DFT (PBE) gives B2 GaNi (Pm-3m) a DOS within ~0.2 eV of EF of 0.428 states/eV per atom and a ⟨vF⟩ of 6.971 10⁵ m/s.
PET-MAD-S 1.6 (machine-learned potential) predicts that hexagonal MoTa2N3 (P-6m2) has a formation energy from the elements of -1.01 eV/atom.
DFT (PBEsol) gives B2 MgAg (Pm-3m) (+4.5% biaxial strain in the (001) plane) a ρλ perpendicular to the c-axis of 9.173 10⁻¹⁶ Ω m², a c-axis resistivity scaling figure of merit (ρ0λ) of 9.119 10⁻¹⁶ Ω m² and an energy difference ΔE with respect to the unstrained lattice of 17.90 meV per atom.
r2SCAN meta-GGA gives tetragonal NiSi3P4 (I-42m) (-1% equibiaxial strain in (001)) a volume per atom of 17.1 Å3/atom. Experimentally, unstrained NiSi3P4 (I-42m) has a volume of 17.22 Å³/atom (diffraction).
DFT (PBE) gives hexagonal WC (P-6m2) (uniaxially strained by -1.2% along [0001]) a ρλ perpendicular to the c-axis of 21.76 10⁻¹⁶ Ω m², a c-axis resistivity scaling figure of merit (ρ0λ) of 30.17 10⁻¹⁶ Ω m², an energy difference ΔE with respect to the unstrained lattice of 4.303 meV per atom and an applied uniaxial stress (σ > 0 for tension) of -10.87 GPa.
DFT (PBEsol) predicts that hcp Ag (P63/mmc) (+1% equibiaxial strain in (0001)) (remark: doubtful) has an energy difference ΔE with respect to the unstrained lattice of 1.796 meV per atom.
PBEsol on HSE06 bands with spin–orbit coupling gives rhombohedral ordered Ge0.5Si0.5C (R3m) (-3.6% equibiaxial strain in (11-20)) (remark: doubtful) a mean μe in the strained plane at 300 K of 661.8 cm²/(V s), a directionally averaged hole mobility at 300 K of 554.9 cm²/(V s), a mean mobility of holes parallel to the strained plane at 300 K of 575.8 cm²/(V s) and a 300 K hole mobility in the direction normal to the strained plane of 513.1 cm²/(V s).
PBE0@PBE predicts that Cd2MgS2Se (I-4m2) has a calculated band gap of 3.01 eV.
SevenNet-0 (machine-learned potential) predicts that white tin (Sn) (+4.5% equibiaxial strain in (001)) has a volume per atom of 30.4 Å3/atom. When unstrained Sn (I41/amd) is measured, the volume is 27.06 Å³/atom (298 K, diffraction).
DFT-LDA predicts that rock-salt ZrN (Fm-3m) has a volume per atom of 11.6 Å3/atom. Experimentally, ZrN (Fm-3m) has a volume of 11.99 Å³/atom (diffraction).
DFT (PBEsol) predicts that rocksalt LiI (-1.5% equibiaxial strain in (001)) has an energy difference ΔE with respect to the unstrained lattice of 1.993 meV per atom and a ⟨σ∥⟩ (tension positive) of -0.803 GPa.
PET-OMAD-S (machine-learned potential) gives tetragonal ordered Cs0.5Rb0.5H (P4/mmm) a polycrystalline shear modulus in the Voigt-Reuss-Hill approximation of 8.02 GPa, a VRH Young's modulus of 19.99 GPa, a highest Gamma-point phonon wavenumber of the calculated cell of 645.2 cm⁻¹, a mixing energy relative to CsH and RbH in the Fm-3m structure of 8.425 meV per atom, a Poisson's ratio from the Hill-averaged bulk and shear moduli of 0.246 and a longitudinal acoustic velocity (polycrystalline average) of 2.726 km s⁻¹.
SCAN predicts that rocksalt ZrC (at a pressure of 8 GPa) has a volume per atom of 12.6 Å3/atom. Experimentally, ZrC (Fm-3m) at ambient pressure has a volume of 12.98 Å³/atom (298 K, diffraction).
r2SCAN meta-GGA gives YAuGa (P63/mmc) a volume per atom of 20.8 Å3/atom.
r2SCAN+rVV10 gives cubic ordered Li2Se0.75S0.25 (Pm-3m) an electron effective mass m* of 0.37 m_0.
DFT (PBEsol) predicts that wurtzite ZnSe (at a pressure of 1 GPa) has a hole effective mass (harmonic mean over directions) of 0.263 m_0. Measurements on ZnSe (zincblende, F-43m) at ambient pressure find a hole mass of 0.6 m_e (300 K).